PET-OMat-S+D3(BJ) (machine-learned potential) gives Cd3SSe2TeZn in Amm2, #38 an atomic volume of 27.6 Å³/atom. r²SCAN+rVV10 gives P on the Fe site in rhombohedral BiFeO3 in R3c, #161 (site fraction 1/6) a total spin magnetic moment of the cell of 3.02 μB and a highest spin magnetic moment among all atomic sites of 3.892 μB. PBEsol+DMFT predicts that AgFeRh4Al2 in P4/mmm has a largest lasting magnetic moment of any d shell in the paramagnetic regime of 2.975 μB and a largest equal-time local magnetic moment of any d shell of 3.117 μB. hybrid DFT (HSE06) predicts that a (111)-oriented surface of GaIn8Pt3 in Pm-3m, #221 (slab thickness = 3.7 Å) has a calculated energy gap of 0.00 eV. DFT (r2SCAN) gives Pb on the Ga site (site 3 of 5) in Ga5Rh3 in P-1, #2 (site fraction 1/20) a N(E) within ~0.4 eV of EF of 0.301 states/eV per atom. MACE-MPA-0 (machine-learned potential) predicts that neutral Na on the Li site in H2LiNaS2 in C2, #5 (24-atom simulation cell, with respect to the elemental phases) has an energy of formation of 0.52 eV. r²SCAN+SOC predicts that a neutral W vacancy (next to 5 Mo and 3 W) in Mo3W4 in R3m, #160 (Mo-rich limit, 28-atom supercell) (remark: doubtful: it includes the strain energy of another functional's geometry) has an energy of formation of 3.38 eV. MS-B86bl gives a (001)-oriented surface of ordered Ge0.2Si0.8 in I4_1/amd, #141 (H-terminated 13.7 Å slab) an electron affinity (EA) of 3.72 eV. DFT (r2SCAN) gives Co12TaW2 in I4/m, #87 a total magnetic moment per atom of 1.07 Bohr magnetons per atom. Experimentally, undoped MgMoO4 (C2/m) has a band gap of 4.97 eV (single crystal, optical absorption edge). DFT (r2SCAN) predicts that In on the Mg site (site 1 of 2) in beta-MgMoO4 (site fraction 1/4) has a calculated maximum gap around the Fermi energy of 3.623 eV and a calculated electronic gap between occupied and empty levels of 0.000 eV. DFT-PBEsol gives a (100)-oriented surface of GeNiSiTi in Pmn2_1, #31 (slab thickness = 3.8 Å) a calculated energy gap of 0.00 eV. LAK predicts that Br5Cd2ClCs2 in I4/mmm, #139 has a formation energy per atom of -1.70 eV atom⁻¹.